Simulation summary

ZnNiCa₄ (C2/c) was studied in r²SCAN, where its m(Ni) equals 0.26 μB and its m(Zn) equals 0.04 μB.
AgPd₂Mn (P4/mmm) was studied in r²SCAN, where its m(Mn) equals 4.26 μB and its m(Pd) equals 0.14 μB.
Within r²SCAN, Pt₃PdEu₄ (Pmm2) is found to have a m(Pd) of -0.08 μB.
C₂₂H₁₆Cl₄CuS₁₈ (P1̄) was studied in r2SCAN+rVV10, where its m(Cu) equals 0.55 μB.
Within r²SCAN, Zn₄Pd₅Fe (P4/mmm) is found to have a m(Fe) of 3.39 μB.
Rb3NbF7 (Cm) was studied in r²SCAN, where its m(Nb) equals 0.52 μB.
Experimentally, CrPO4 (Cmcm) has an ordered moment of 2.55 μB (for Cr, 5 K, powder neutron diffraction). CrPO₄ (Pnma) was studied in r2SCAN+U, where its m(Cr) equals 2.41 μB.
FeRaTeO₆ (P312) was studied in r2SCAN+U, where its m(Fe) equals 3.42 μB.
Within r²SCAN, Zn₃KRb₄F₁₂ (Im3̄m) is found to have a m(Zn) of 0.12 μB.
Within r2SCAN+U, Gd₂CoPo₂O₁₄S₂ (P1̄) is found to have a m(Co) of 2.58 μB.
Within r2SCAN+rVV10, TiZnKSe₃ (P2₁/m) is found to have a m(Ti) of 0.82 μB.
CrMoWV (F4̄3m) was studied in r²SCAN, where its m(V) equals -0.85 μB, its m(W) equals -0.29 μB, its m(Mo) equals 0.31 μB and its m(Cr) equals 1.37 μB.
Within r2SCAN+U, Mn₂GdRaO₅ (P4/mmm) is found to have a m(Gd) of 6.90 μB.
Within r2SCAN+U, UTlRbBr₆ (P3̄1c) is found to have a m(U) of 1.97 μB.
ZnCo₄ (I4/m) was studied in r²SCAN, where its m(Co) equals 1.86 μB and its m(Zn) equals -0.05 μB.
Within r²SCAN, YLaGe (I4/mmm) is found to have a m(La) of 0.25 μB, a m(Y) of 0.16 μB and a m(Ge) of -0.05 μB.
Ce₂La₂H₉ (I4/mmm) was studied in r²SCAN, where its m(Ce) equals 0.96 μB.
La5Cu2Ag (I4/mcm) was studied in r²SCAN, where its m(Ag) equals 0.06 μB.
Within r2SCAN+U, UInSrBr₆ (P3̄1c) is found to have a m(U) of 2.79 μB.
Na2CrTi2Se6 (P-1) was studied in r²SCAN, where its m(Cr) equals 2.89 μB and its m(Ti) equals 0.48 μB.
Cs2TlTiCl6 (P-1) was studied in r2SCAN+U+rVV10, where its m(Ti) equals 0.83 μB.
PuZnBa₂S₅ (Cmc2₁) was studied in r2SCAN+rVV10, where its m(Pu) equals 4.01 μB.
Pt₅VP (P4/mmm) was studied in r²SCAN, where its m(V) equals 1.90 μB.
PtRh₆Ni (P4/mmm) was studied in r²SCAN, where its m(Ni) equals 1.08 μB and its m(Pt) equals 0.30 μB.